thortveitite-type In2Ge2O7 (C2/m) by LDA → calculated max. energy gap near E_F 2.262 eV, calculated energy gap between occupied and unoccupied states 2.262 eV; vs experimental value: band gap = 4.43 eV
LiPVO4F (P-1) by r²SCAN+D3(BJ)-ATM → calculated max. energy gap near E_F 1.786 eV, calculated energy gap between occupied and unoccupied states 0.676 eV
orthorhombic AlB4N5 (Imm2), C_N defect (next to 3 B), substituted fraction x = 1/25 by HSE → calculated max. energy gap near E_F 2.774 eV, calculated energy gap between occupied and unoccupied states 1.527 eV, total magnetization of the cell 1 μB, max. atomic spin moment m_s 0.319 μB
triclinic GaPOS3 (P1), neutral Vac_Ga defect, 36-atom host supercell by r²SCAN (remark: doubtful) → calculated max. energy gap near E_F 1.038 eV
beta-Si3N4, Pt_Si defect, substituted fraction x = 1/18 by r²SCAN+rVV10 → calculated max. energy gap near E_F 2.251 eV, calculated energy gap between occupied and unoccupied states 0.611 eV; vs experimental value: undoped Si3N4 (amorphous): band gap = 5.0 eV (stoichiometric)
MgAgAs-type TiPtGe, Pd_Ge defect, substituted fraction x = 1/8 by r²SCAN+rVV10 → calculated max. energy gap near E_F 0.438 eV, calculated energy gap between occupied and unoccupied states 0.000 eV
cubic Ca6PtO8 (Fm-3m), S_O defect (6-fold site), substituted fraction x = 1/32 by DD-r²SCANH → calculated max. energy gap near E_F 4.607 eV, calculated energy gap between occupied and unoccupied states 4.607 eV
calcium titanate-type MgAl2O4, As_Mg defect, substituted fraction x = 1/6 by r²SCAN → calculated max. energy gap near E_F 2.756 eV, calculated energy gap between occupied and unoccupied states 1.421 eV
monoclinic Cd3Zn3S2Se4 (Cm), Hg_Zn defect (site 2 of 3), substituted fraction x = 1/9 by HISS → calculated max. energy gap near E_F 2.317 eV, calculated energy gap between occupied and unoccupied states 2.317 eV
kesterite-type Cu2ZnGeS4, Pb_Zn defect, substituted fraction x = 1/5 by HSE → calculated max. energy gap near E_F 1.709 eV, calculated energy gap between occupied and unoccupied states 1.709 eV; vs experimental value: undoped Cu2ZnGeS4 (I-4): band gap = 2.07 eV (300 K, optical transmission)
triclinic Ga2B2P3Sb (P1), Te_P defect (site 2 of 6), substituted fraction x = 1/12 by LDA → calculated max. energy gap near E_F 0.463 eV, calculated energy gap between occupied and unoccupied states 0.000 eV
monoclinic Li2CaBr4 (C2/m), Cl_Br defect (3-fold site), substituted fraction x = 1/20 by HSE → calculated max. energy gap near E_F 5.953 eV, calculated energy gap between occupied and unoccupied states 5.953 eV
LiNbO3-type ZnPbO3 (R3c), neutral Vac_Zn defect, 40-atom host supercell by HSE → calculated max. energy gap near E_F 0.237 eV, calculated energy gap between occupied and unoccupied states 0.201 eV, total magnetization of the cell 2 μB, max. atomic spin moment m_s 0.241 μB
2H beta-CuCNS, Hf_Cu defect, substituted fraction x = 1/8 by DD-r²SCANH (remark: doubtful) → calculated max. energy gap near E_F 1.897 eV; vs experimental value: undoped CuCNS (P63mc): band gap = 3.6 eV
orthorhombic PbGaBO4 (Pnma) by mBEEF → calculated max. energy gap near E_F 3.624 eV, calculated energy gap between occupied and unoccupied states 3.624 eV
Mg2Cd3S4Te (I-4m2), Ga substituting for Cd (next to 4 S), 1 in 15 by HSE → calculated max. energy gap near E_F 1.389 eV, calculated energy gap between occupied and unoccupied states 0.000 eV
orthorhombic KCuHfS3 (Cmcm), neutral Cu_Hf defect, 36-atom host supercell by DD-RSH-CAM (remark: doubtful) → calculated max. energy gap near E_F 1.565 eV, total magnetization of the cell 1 μB; vs experimental value: KCuHfS3 (Cmcm): optical gap = 1.7 eV (roughly, at an unstated temperature, by diffuse reflectance, on a powder)
monoclinic SrClBr (Pm) by RS-DDH → calculated max. energy gap near E_F 7.298 eV, calculated energy gap between occupied and unoccupied states 7.298 eV
rhombohedral CdCN2 (R-3m), Ti_Cd defect, substituted fraction x = 1/16 by HSE → calculated max. energy gap near E_F 2.151 eV, calculated energy gap between occupied and unoccupied states 1.426 eV, total magnetization of the cell 2 μB, max. atomic spin moment m_s 1.473 μB
chalcopyrite AgInTe2, Co_Ag defect, substituted fraction x = 1/8 by r²SCAN (remark: doubtful: the run may have ended in a false, metastable or unconverged electronic or spin state) → calculated max. energy gap near E_F 0.526 eV, calculated energy gap between occupied and unoccupied states 0.000 eV; vs experimental value: undoped AgInTe2 (chalcopyrite, I-42d): band gap = 0.95 eV
monoclinic ZnWO4 (P2/c), As_Zn defect, substituted fraction x = 1/4 by RS-DDH → calculated max. energy gap near E_F 2.309 eV, calculated energy gap between occupied and unoccupied states 1.297 eV, total magnetization of the cell 1 μB, max. atomic spin moment m_s 0.420 μB
trigonal InAl3As4 (P3m1) by HSE → calculated max. energy gap near E_F 1.836 eV, calculated energy gap between occupied and unoccupied states 1.836 eV
chalcopyrite CuBS2, As_Cu defect, substituted fraction x = 1/10 by revPBE0 → calculated max. energy gap near E_F 2.396 eV, calculated energy gap between occupied and unoccupied states 2.396 eV; vs experimental value: undoped CuBS2 (I-42d): band gap = 3.61 eV (powder, UV-Vis diffuse reflectance)
NaCl-type BaO, Mg_Ba defect, substituted fraction x = 1/16 by HSE → calculated max. energy gap near E_F 3.575 eV, calculated energy gap between occupied and unoccupied states 3.575 eV; vs experimental value: undoped BaO (NaCl structure, Fm-3m): band gap = 3.98 eV (2 K, direct, at X)